[SevenNet-l3i5 (machine-learned potential)] Sr3HfFe2O9 (space group P4/mmm): K0 = 138 GPa
[PBEsol] tetragonal Ca2Ir4InGe3 (space group P-4m2): K0 = 142 GPa
[PET-OMat-S (machine-learned potential)] trigonal CoPdAu2In (space group P3m1): K0 = 106 GPa
[PBEsol] Ti3Al (space group Pm-3n): K0 = 119 GPa [experimental value: Ti3Al (P63/mmc): bulk modulus 113 GPa]
[PBEsol] Ca4Zn2N2BiSb (space group P4/mmm): K0 = 70 GPa
[HSE06+D3] CO2 (space group P42/mnm): K0 = 6 GPa [experimental value: CO2 (I, Pa-3): bulk modulus 6.1 GPa]
[GAM] Cd3STe2 (space group P3m1): K0 = 33 GPa
[LDA] rhombohedral KTlBr2 (space group R-3m), in the unit cell of KTlI2: K0 = 9 GPa
[PBEsol] orthorhombic Au6CdBi (space group Pmm2): K0 = 125 GPa
[PET-OMat-S (machine-learned potential)] Co2Al3Ni3 (space group Pm): K0 = 160 GPa
[r2SCAN] cubic VIr3 (space group Pm-3m), at a pressure of 2 GPa: K0 = 358 GPa
[PET-OMAD-S+D3(BJ) (machine-learned potential)] GaB3NPAs2 (space group Cm): K0 = 159 GPa
[r2SCAN] Hf3Pt (space group Pm-3n): K0 = 156 GPa
[MACE-MPA-0 (machine-learned potential)] tetragonal Mn3FePt2 (space group P4/mmm): K0 = 170 GPa
[r2SCAN] tetragonal MgSc2Fe (space group P4/mmm): K0 = 71 GPa
[PET-OMat-S (machine-learned potential)] monoclinic strontium pyrovanadate (Sr2V2O7) (space group C2/m): K0 = 61 GPa